Task: estimate the DFT-r2SCAN result for tetragonal SrZn₃Ga (space group No. 107).
Answer: average volume per atom 20.1 Å3/atom

Task: estimate the DFT-r2SCAN result for cubic Ni₂TiSn (space group No. 225).
Answer: shear modulus of elasticity 46 GPa and Young's modulus E 127 GPa

Task: estimate the DFT-PBEsol result for Th2SbP (space group R-3m).
Answer: average volume per atom 27.6 Å3/atom

Task: estimate the DFT-r2SCAN result for the (103) surface of FeRh5Ga4 (space group P4/mmm).
Answer: surface energy 1.80 J m⁻²

When Na2Te2O5 (C2/c) is measured, the volume is 15.02 Å³/atom (diffraction).
Q: What does DFT-r2SCAN give for monoclinic sodium ditellurite (Na₂Te₂O₅) (space group No. 15)?
A: The average volume per atom is 15.2 Å3/atom.

Task: estimate the DD-r²SCANH with spin-orbit coupling result for monoclinic YCuW₂O₈ (space group No. 13).
Answer: computed energy band gap 2.68 eV

Task: estimate the DFT-r2SCAN result for orthorhombic Mg₂AuAl (space group No. 63).
Answer: average volume per atom 18.5 Å3/atom

Q: What does DFT-r2SCAN give for the (021) surface of Mn3Fe9Rh (space group P1)?
A: The surface energy is 2.34 J m⁻².

Task: estimate the DFT-r2SCAN result for orthorhombic Sr₃Nb₂O₇ (space group No. 63).
Answer: average volume per atom 14.0 Å3/atom

Q: What does r²SCAN+rVV10 give for the (105) facet of tetragonal thallium tetracyanoborate (TlBC₄N₄) (space group No. 88)?
A: The surface energy is 0.24 J m⁻².

Q: What does DFT-r2SCAN give for orthorhombic SrCu₂Zn₃ (space group No. 63)?
A: The shear modulus of elasticity is 30 GPa and the Young's modulus E is 78 GPa.

Task: estimate the DFT-r2SCAN result for monoclinic In₂SeS₂ (space group No. 9).
Answer: shear modulus of elasticity 14 GPa and Young's modulus E 35 GPa

Task: estimate the DFT-r2SCAN result for tetragonal Fe₃Co₄Ge (space group No. 123).
Answer: degree of elongation of the equilibrium particle shape 1, flatness of the minimum-surface-energy crystal shape 1.01, Wulff-averaged surface energy 2.413 J m⁻², nanoparticle formation energy (size 5 nm) 0.014 eV per atom and sphericity (Wulff construction) 0.95

Q: What does DFT-HSE06 give for tetragonal Ca₈Ti₇GeO₂₄ (space group No. 87)?
A: The computed E_g (with SOC) is 3.97 eV, the ρ is 4.19 g/cm3 and the decomposition energy (negative if stable) is 24 meV atom⁻¹.

Q: What does r²SCAN+rVV10 give for MnZrI6 (space group P-31c)?
A: The formation energy is -0.97 eV per atom.

Task: estimate the r²SCAN with independent particles and HSE06's gap, where absorption reaches 1 per μm result for orthorhombic silver indium disulfide (AgInS₂) (space group No. 33) (gap: HSE06, wavelength: 589, thickness: 500).
Answer: optical absorption edge taken at α = 1 μm⁻¹ 1.68 eV

Q: What does DFT-r2SCAN give for monoclinic Ca₆Cu₂Sn₇ (space group No. 12)?
A: The ρ is 4.98 g/cm3, the decomposition energy (negative if stable) is -5 meV atom⁻¹, the cohesive energy per atom is 3.49 eV per atom and the DOS at the Fermi level is 0.27 per eV per atom.

Task: estimate the r²SCAN+rVV10 result for the (112) surface of GaSn2Bi (space group I-42d).
Answer: surface energy 0.56 J m⁻²

Q: What does PET-OMat give for Sr2PtN2 (space group I4/mmm) (temperature: 1200)?
A: The max(α_a, α_b, α_c) − min(α_a, α_b, α_c) for 300–1200 K (MD, universal ML potential) is 19.6 ×10⁻⁶ K⁻¹.

Q: What does r²SCAN+rVV10 give for trigonal cadmium fluorosulfate (CdS₂O₆F₂) (space group No. 147)?
A: The formation energy is -1.66 eV per atom.

Q: What does DFT-r2SCAN give for orthorhombic PtGaSe (space group No. 29)?
A: The average volume per atom is 18.9 Å3/atom.

Task: estimate the r²SCAN+rVV10 result for cubic caesium hexafluoroaluminate.
Answer: ρ 4.62 g/cm3, decomposition energy (negative if stable) 11 meV atom⁻¹ and cohesive energy per atom 4.60 eV per atom

Task: estimate the DFT-r2SCAN result for cubic Sr₆TaO₈ (space group No. 225).
Answer: average volume per atom 17.6 Å3/atom

Q: What does DFT-PBEsol give for the (114) facet of tetragonal MgPd₂Ag (space group No. 139)?
A: The work function Φ is 4.53 eV.